Computed values

| Compound | Symmetry | Case | Functional | Remark | Average volume per atom [Å³ per atom] | experimental value |
|---|---|---|---|---|---|---|
| Zn4Al | Cmmm, #65 | - | PET-OMat-S (machine-learned potential) | - | 17 | - |
| WRe2O8 | P-3m1, #164 | - | rVV10 | - | 16 | - |
| LaYS3 | Cmcm, #63 | - | BLYP | - | 26 | - |
| Ba4SiGeO8 | Pmn2_1, #31 | under 8 GPa pressure | PBE0-1/3 | - | 15 | - |
| BaIrZn3 | I4mm, #107 | - | HSE06 hybrid DFT | - | 23 | - |
| Sm2Ag2ZnHgGa4 | C222 | - | r2SCAN meta-GGA | - | 21 | - |
| Ti3VNiZn | Imm2, #44 | - | HSE06 hybrid DFT | doubtful: it relaxed to a cell whose proportions differ from the given one's by over 8% | 15 | - |
| tetragonal PdO | P4_2/mmc, #131 | +1% uniaxial deformation along [001] | DFT (PBEsol) | - | 12 | unstrained PdO (P42/mmc): volume 12.23 Å³/atom (diffraction) |